PBE+D3(BJ) gives the (10-10) surface of wurtzite CdS (P63mc) (7.2 Å film) an ionization potential of 6.04 eV. As measured, CdS (P63mc) has an ionisation energy of 7.26 eV (photoemission).
GGA-PBEsol gives a (101) thin film of InRbTe2 (around 8 angstroms thick, outermost rubidium swapped out for gold) an ionization potential of 5.25 eV.
r²SCAN predicts that the (010) surface of marcasite-type RuAs2 (Pnnm) (12.3 Å film) has an ionization potential of 5.26 eV.
r²SCAN predicts that the (11-20) surface of Na2ClBr (R-3m) (11.9 Å film) has an ionization potential of 6.35 eV.
GGA-PBEsol predicts that the (001) surface of alpha-cristobalite SiO2 (P43212) (7.0 Å film) has an ionization potential of 8.07 eV. When SiO2 (amorphous) is measured, the ionisation energy is 9.4 eV.
GGA-PBEsol predicts that the (10-10) surface plane of hexagonal HgS2Zn (P6_3mc, no. 186) (3.4 Å thick film) has an ionization potential of 5.47 eV.
r²SCAN predicts that the (111) surface plane of antifluorite Br6K2Pt (11.5 Å thick film) has an ionization potential of 6.54 eV.
GGA-PBE predicts that the (11-20) surface plane of rhombohedral AsB4N2P (R3m, no. 160) (5.9 Å thick film) has an ionization potential of 5.01 eV.
r²SCAN predicts that the (010) surface plane of orthorhombic CdHg2Te5Zn2 (Imm2, no. 44) (6.7 Å thick film) has an ionization potential of 5.16 eV.
GGA-PBE gives the (100) surface plane of tetragonal AgLaOS (P4/nmm, no. 129) (12.3 Å thick film) an ionization potential of 4.03 eV.
DFT-LDA predicts that a sheet of alpha-SnSe (Pnma) (3 layers) has an ionization potential of 4.54 eV. In the lab, SnSe (orthorhombic (GeS-type, Pnma)) shows an ionisation energy of 4.92 eV ((100) face, XPS secondary cut-off).
GGA-PBEsol predicts that the (11-20) surface of InAlPAs (R3m) (8.2 Å film) has an ionization potential of 5.34 eV.
GGA-PBEsol gives the (110) surface plane of zinc-blende SeZn (F-43m, no. 216) (4.0 Å thick film) an ionization potential of 5.79 eV. When it is measured, the ionisation energy is 6.82 eV ((110) face).
WC predicts that the (11-20) surface plane of rhombohedral AlILiP (R3m, no. 160) (6.3 Å thick film) (remark: doubtful: the cells may differ in a second way, such as a distortion that only some of them made, so their differences needn't come from the stated change) has an ionization potential of 4.86 eV.
GGA-PBEsol predicts that a S_Te center in a sheet of GaTe (1 in every 18 substituted) has an ionization potential of 5.40 eV.
HSEsol gives the (0001) surface plane of trigonal Te (11.9 Å thick film) an ionization potential of 5.79 eV. Experimentally, Te (P3121) has an ionisation energy of 4.9 eV (photoemission threshold).
PBE+D3(BJ) predicts that the (110) surface plane of cubic CsKO (F-43m, no. 216) (11.7 Å thick film) has an ionization potential of 2.19 eV.
PBE+D4 predicts that the (010) surface plane of alpha-Bi2O3 (12.1 Å thick film) has an ionization potential of 5.00 eV.
GGA-PBE predicts that the (010) surface plane of orthorhombic HfO8Ti2Zr (Imm2, no. 44) (10.1 Å thick film) has an ionization potential of 7.11 eV.
rev-vdW-DF2 gives an atomically thin sheet of orthorhombic GeS (Pnma, no. 62) (2L) an ionization potential of 5.12 eV. When GeS (orthorhombic layered, Pnma) is measured, the ionisation energy is 5.74 eV (XPS).
rev-vdW-DF2 gives the (11-20) surface plane of trigonal Ge5Sn (P3m1, no. 156) (8.4 Å layer with hydrogen surface passivation) an ionization potential of 4.66 eV.
HSE06@PBE predicts that the (001) surface plane of B1 NY (7.4 Å thick film) has an ionization potential of 3.91 eV.
GGA-PBE gives the (110) surface plane of rock-salt BaO (Fm-3m, no. 225) (9.8 Å thick film) an ionization potential of 2.62 eV. When BaO (Fm-3m) is measured, the ionisation energy is 5 eV (photoemission threshold).
r2SCAN+D3(BJ) predicts that the (10-10) surface plane of trigonal Mg2S3Sn (P-3m1, no. 164) (13.1 Å thick film) has an ionization potential of 4.20 eV.